Calculated properties

Task: estimate the r2SCAN+rVV10 result for triclinic Ir2Ni2S5 (space group P-1, no. 2).
Answer: site magnetic moment (max.) 0.61 μ_B, Js 0.00 T and magnetic energy difference ΔE = E_other − EFM (lowest-energy other order) -7 meV per magnetic atom

In experiments on VFe2O4 (cubic inverse spinel, Fd-3m), the saturation moment per atom is 0.1043 μB (powder, 77 K, magnetometry).
Q: What does r2SCAN+U give for orthorhombic VFe2O4 (space group Imma, no. 74)?
A: The site magnetic moment (max.) is 3.93 μ_B and the Js is 1.07 T.

Q: What does r2SCAN give for Co3In (space group Cmcm) (remark: the magnetic order is undecided)?
A: The site magnetic moment (max.) is 1.95 μ_B, the Js is 0.00 T, the Fermi-level spin polarization magnitude is 0.00 % and the magnetic energy difference ΔE = E_other − EFM (lowest-energy other order) is -1 meV per magnetic atom.

Task: estimate the r2SCAN result for orthorhombic Cr5Ge (space group Immm, no. 71).
Answer: site magnetic moment (max.) 2.64 μ_B, Js 0.30 T and Fermi-level spin polarization magnitude 99 %

Task: estimate the r2SCAN result for ReFeNi2 (space group C2/m) (remark: the magnetic order is undecided).
Answer: site magnetic moment (max.) 3.25 μ_B, Js 1.01 T, Fermi-level spin polarization magnitude 43 % and magnetic energy difference ΔE = E_other − EFM (lowest-energy other order) 0.0 meV per magnetic atom

Q: What does r2SCAN give for orthorhombic InZn2Co (space group Cmcm, no. 63)?
A: The site magnetic moment (max.) is 1.26 μ_B, the Js is 0.00 T, the Fermi-level spin polarization magnitude is 0.00 % and the magnetic energy difference ΔE = E_other − EFM (lowest-energy other order) is -12 meV per magnetic atom.

Task: estimate the r2SCAN result for cubic Ni2CoLi (space group Fm-3m, no. 225).
Answer: site magnetic moment (max.) 2.10 μ_B, Js 0.84 T, Fermi-level spin polarization magnitude 82 % and magnetic energy difference ΔE = E_other − EFM (lowest-energy other order) 28.9 meV per magnetic atom

Q: What does r2SCAN give for In2RuNbO8 (space group P2/c)?
A: The site magnetic moment (max.) is 1.43 μ_B, the Js is 0.00 T and the magnetic energy difference ΔE = E_other − EFM (lowest-energy other order) is -42.2 meV per magnetic atom.

Task: estimate the r2SCAN result for tetragonal Al2RhFe (space group P4/nmm, no. 129) (remark: the magnetic order is undecided).
Answer: site magnetic moment (max.) 2.62 μ_B, Js 0.52 T, Fermi-level spin polarization magnitude 25 % and magnetic energy difference ΔE = E_other − EFM (lowest-energy other order) 1 meV per magnetic atom

Task: estimate the PBEsol result for Nb2Fe (space group I4/mmm).
Answer: site magnetic moment (max.) 1.10 μ_B, Js 0.18 T, Fermi-level spin polarization magnitude 30 % and magnetic energy difference ΔE = E_other − EFM (lowest-energy other order) 10 meV per magnetic atom

Task: estimate the r2SCAN result for tetragonal CrYO4 (space group I4_1/amd, no. 141).
Answer: site magnetic moment (max.) 0.80 μ_B, Js 0.15 T and magnetic energy difference ΔE = E_other − EFM (lowest-energy other order) 16 meV per magnetic atom

Q: What does r2SCAN give for monoclinic RuTlO4 (space group P2_1/c, no. 14)?
A: The site magnetic moment (max.) is 1.36 μ_B, the Js is 0.00 T and the magnetic energy difference ΔE = E_other − EFM (lowest-energy other order) is -126 meV per magnetic atom.

Q: What does r2SCAN give for triclinic RuBi2O6 (space group P-1, no. 2)?
A: The site magnetic moment (max.) is 1.38 μ_B, the Js is 0.00 T and the magnetic energy difference ΔE = E_other − EFM (lowest-energy other order) is -152 meV per magnetic atom.

Task: estimate the r2SCAN+U result for Sr3VO5 (space group I4/mcm) (remark: the magnetic order is undecided).
Answer: site magnetic moment (max.) 0.78 μ_B, Js 0.09 T and magnetic energy difference ΔE = E_other − EFM (lowest-energy other order) 0.0 meV per magnetic atom

Q: What does r2SCAN give for orthorhombic RhCo2 (space group Pnma, no. 62)?
A: The site magnetic moment (max.) is 2.16 μ_B, the Js is 1.56 T, the Fermi-level spin polarization magnitude is 54 % and the magnetic energy difference ΔE = E_other − EFM (lowest-energy other order) is 159 meV per magnetic atom.

Task: estimate the r2SCAN result for hexagonal MnHf6Sb2 (space group P-62m, no. 189).
Answer: site magnetic moment (max.) 2.65 μ_B, Js 0.00 T, Fermi-level spin polarization magnitude 0.00 % and magnetic energy difference ΔE = E_other − EFM (lowest-energy other order) -27.7 meV per magnetic atom

Q: What does r2SCAN+rVV10 give for trigonal La4AsO2 (space group P3, no. 143)?
A: The site magnetic moment (max.) is 0.13 μ_B, the Js is 0.01 T, the Fermi-level spin polarization magnitude is 9 % and the magnetic energy difference ΔE = E_other − EFM (lowest-energy other order) is 20 meV per magnetic atom.

Q: What does r2SCAN+U give for hexagonal MnCuLu2O5 (space group P-6m2, no. 187)?
A: The site magnetic moment (max.) is 3.26 μ_B, the Js is 0.00 T and the magnetic energy difference ΔE = E_other − EFM (lowest-energy other order) is -15 meV per magnetic atom.

Task: estimate the r2SCAN+rVV10 result for monoclinic SnCrAuTe5 (space group Pm, no. 6).
Answer: site magnetic moment (max.) 3.23 μ_B, Js 0.00 T, Fermi-level spin polarization magnitude 3 % and magnetic energy difference ΔE = E_other − EFM (lowest-energy other order) -30 meV per magnetic atom

Task: estimate the r2SCAN+rVV10 result for NbVS3 (space group P-3c1).
Answer: site magnetic moment (max.) 1.78 μ_B, Js 0.00 T and magnetic energy difference ΔE = E_other − EFM (lowest-energy other order) -118 meV per magnetic atom

Task: estimate the HSE06 result for monoclinic CuAg3F6 (space group P2_1/c, no. 14).
Answer: site magnetic moment (max.) 1.24 μ_B, Js 0.00 T and magnetic energy difference ΔE = E_other − EFM (lowest-energy other order) -2 meV per magnetic atom

Q: What does r2SCAN give for Mn2CdZn (space group Fm-3m)?
A: The site magnetic moment (max.) is 4.04 μ_B, the Js is 0.00 T, the Fermi-level spin polarization magnitude is 0.00 % and the magnetic energy difference ΔE = E_other − EFM (lowest-energy other order) is -8 meV per magnetic atom.

Task: estimate the r2SCAN result for orthorhombic Fe5MnBi3BaK2O15 (space group Pmmn, no. 59).
Answer: site magnetic moment (max.) 3.64 μ_B, Js 0.00 T and magnetic energy difference ΔE = E_other − EFM (lowest-energy other order) -321 meV per magnetic atom

Task: estimate the r2SCAN result for triclinic Mn5Sc2 (space group P1, no. 1).
Answer: site magnetic moment (max.) 4.18 μ_B, Js 0.00 T, Fermi-level spin polarization magnitude 0.00 % and magnetic energy difference ΔE = E_other − EFM (lowest-energy other order) -230 meV per magnetic atom